With DFT-PBEsol, we obtain for the (010) facet of ordered Cd0.25Hg0.25Zn0.5S in Cm (3.9 Å thick film) a surface energy γ of 0.29 J m⁻².
Calculations on a 2D sheet of TaSnS4 in P2/m (2-layer stack) with PBE+D3(BJ) yield a nearest-neighbor distance averaged over all atoms of 2.485 Å, a thickness d from the bottommost to the topmost atom of 8.578 Å and an average layer-to-layer distance of 5.670 Å.
Calculations on Na5ReO6 in C2/m with DFT-r2SCAN yield an average volume per atom of 11.8 A^3/atom. As measured, it has a volume of 10.83 Å³/atom (diffraction).
With DFT-PBE, we obtain for the (001) surface of HfZrO4 in P21 (10.5 Å film) a valence band maximum below the vacuum level of 3.78 eV.